Computed values

DFT-r2SCAN predicts that a neutral O interstitial defect (O$_{\mathrm{i}}$) in HfTi$_2$C (space group Cmmm) (36 atoms per supercell) has a density of states N(E) averaged over approximately E$_F$ ± 0.4 eV of 0.693 states/eV per atom. EV93 predicts that the (100) surface of CeRh$_2$Ge$_2$ (space group I4/mmm) (d$_{slab}$ = 8.2 Å) has a total magnetic moment per atom of 0.15 μ_B/atom. DFT (LDA) predicts that a neutral Cd vacancy (VCd) in a sheet of cadmium iodide (36 atoms per supercell) (remark: doubtful: the moment doesn't fit the electron count, so bands are partly filled on this k-mesh) has a total spin magnetic moment of the cell of 1.531 μB and a maximum site-projected spin moment of 0.167 μB. PBE0 gives substitutional Se on the O site (SeO) (next to 2 Ba and 4 Sr) in ordered Ba$_{0.25}$Sr$_{0.75}$O (space group Pm$\bar{3}$m) (substitution level 1/16) a calculated largest gap near E$_F$ of 4.131 eV and a calculated highest occupied to lowest unoccupied eigenvalue gap of 4.131 eV. MS-B86bl predicts that the (110) surface of HfMoN (space group P4/nmm) (d$_{slab}$ = 9.0 Å) has a work function φ of 3.49 eV. PBEsol+D3(BJ) predicts that As2SO2 (space group C2) (remark: doubtful: it includes the strain energy of another functional's geometry) has a ΔE$_f$ of -0.77 eV per atom. OFR2 predicts that LaScTiIr$_2$ (space group I$\bar{4}$m2) has a density of states N(E) averaged over approximately E$_F$ ± 0.2 eV of 0.967 states/eV per atom. rev-vdW-DF2 predicts that As$_3$PSe$_6$ (space group Cm) (remark: doubtful: the cell and its end members may not have kept one structure) has an energy of mixing ΔE$_{mix}$ (reference states: P$_2$Se$_3$ and As$_2$Se$_3$, both in space group C2/m) of 5.244 meV per atom. DFT-HSE06 predicts that a neutral H interstitial defect (H$_{\mathrm{i}}$) in NaSrVF$_6$ (space group P312) (27-atom cell, chemical potentials of the pure elements) (remark: doubtful: it includes the strain energy of another functional's geometry) has a ΔE$_f$ of 2.04 eV. r²SCAN+D3(BJ)-ATM gives substitutional As on the Se site (AsSe) (site 1 of 2) in ordered GaSe$_{0.5}$S$_{0.5}$ (space group Pmn2$_1$) (substitution level 1/8) (remark: doubtful: it includes the strain energy of another functional's geometry) a substitutional energy of 1.74 eV. DFT-PBEsol predicts that Se substituting for O in CuRh2O4 (space group Fd-3m) (1 in 16) has a density of states N(E) averaged over approximately E$_F$ ± 0.4 eV of 0.827 states/eV per atom, a total spin magnetic moment of the cell of 0.000 μB, a maximum site-projected spin moment of 0.000 μB and a DOS spin polarization near E$_F$ of -3.90 %. DFT-HSE06 gives the (010) surface of Y$_3$CoTe (space group P2$_1$/m) (d$_{slab}$ = 3.9 Å) a calculated bandgap of 0.00 eV. DFT-PBEsol gives substitutional Zn on the Ga site (ZnGa) in Fe$_2$CoGaC (space group P2/m) (substitution level 1/6) a density of states N(E) averaged over approximately E$_F$ ± 0.4 eV of 0.935 states/eV per atom, a DOS spin polarization near E$_F$ of -35.97 %, a total spin magnetic moment of the cell of 13.17 μB and a maximum site-projected spin moment of 1.082 μB. DFT-HSE06 gives a (11$\bar{2}$0)-oriented film of Cs$_3$K$_2$AuAs$_2$ (approximately 9 Å thick, indexed in the ordered unit cell, with Ag on the outermost Au sites) a calculated minimum direct band gap of 0.677 eV. DFT-HSE06 gives the (10$\bar{1}$1) surface of Ag$_7$In$_6$ (space group R$\bar{3}$m) (d$_{slab}$ = 9.6 Å) a work function φ of 4.19 eV. HSEsol gives substitutional Te on the Se site (TeSe) (next to 1 Nb and 2 Zr) in a sheet of Zr$_2$NbSe$_6$ (substitution level 1/18) a density of states N(E) averaged over approximately E$_F$ ± 0.4 eV of 0.337 states/eV per atom. DFT-r2SCAN predicts that hexagonal MnCoGe (space group P6$_3$/mmc) has a cell length a of 4.068 angstrom and a lattice parameter c of 5.323 angstrom. When MnCoGe (P63/mmc) is measured, a = 4.087, c = 5.316 Å (hexagonal Ni2In-type, X-ray diffraction). DFT-HSE06 gives the (010) surface of Ge$_3$SiC (space group Cm) (d$_{slab}$ = 5.5 Å) an EA of 4.15 eV. DFT-r2SCAN gives Ti$_2$Co$_2$In (space group P4/mbm) a density of states N(E) averaged over approximately E$_F$ ± 0.2 eV of 0.738 states/eV per atom. PBEsol+DMFT predicts that GeCu2O4 (space group C2/c) has a maximum long-time d-shell magnetic moment in the paramagnetic phase of 0.857 μB and a max. d-shell μ$_{inst}$ of 0.940 μB. DFT-r2SCAN predicts that La4Ti3O12 (space group R-3) has a ΔE$_f$ of -3.71 eV per atom. DFT (LDA) gives substitutional Te on the As site (TeAs) (site 5 of 5) in In$_5$Al$_3$P$_3$As$_5$ (space group Pm) (substitution level 1/10) (remark: doubtful: it includes the strain energy of another functional's geometry) a substitutional energy of 0.82 eV. DFT-HSE06 predicts that the (100) surface of MnAg3Se4 (space group I-42m) (11.7 Å film) has a calculated bandgap of 0.00 eV. DFT-HSE06 gives the (001) surface of WRh$_2$ (space group I4$_1$/amd) (d$_{slab}$ = 22.9 Å) a density of states N(E) averaged over approximately E$_F$ ± 0.2 eV of 0.522 states/eV per atom. SevenNet-l3i5 (machine-learned potential) predicts that YNiAs (space group Cmcm) has a Debye temperature Θ$_D$ from the average sound velocity of 320.1 K. DFT-r2SCAN predicts that a neutral B vacancy in CaPt2B2C (space group I4/mmm) (30-atom cell) has a density of states N(E) averaged over approximately E$_F$ ± 0.4 eV of 0.195 states/eV per atom. DFT-PBEsol gives L12 MnNi$_3$ (space group Pm$\bar{3}$m) (remark: doubtful: the average over energy may be far from the value at the Fermi level itself, and can even change the other way) a density of states N(E) averaged over approximately E$_F$ ± 0.4 eV of 1.137 states/eV per atom and a DOS spin polarization near E$_F$ of 18.82 %. DFT-r2SCAN gives the (001) surface of Ba$_3$Zn$_2$Ge$_4$ (space group C2/m) (d$_{slab}$ = 8.9 Å) a calculated bandgap of 0.00 eV. DFT-HSE06 gives the (110) surface of W8Mo (space group I4/mmm) (13.4 Å film) a calculated bandgap of 0.00 eV. DFT-r2SCAN predicts that the (001) surface of Lu$_4$Hf$_3$O$_{12}$ (space group P$\bar{1}$) (d$_{slab}$ = 12.4 Å) has an ionization energy of 5.95 eV. DFT (LDA) gives Au substituting for Ni (site 2 of 5) in TiNi12Sb3 (space group P4/mmm) (4.17% Au) a density of states N(E) averaged over approximately E$_F$ ± 0.4 eV of 0.712 states/eV per atom. r²SCAN+D3(BJ) gives a neutral native Sb interstitial (Sb$_{\mathrm{i}}$) in InSbCl$_6$ (space group P312) (24 atoms per supercell) (remark: doubtful) a total spin magnetic moment of the cell of 0.333 μB and a maximum site-projected spin moment of 0.063 μB.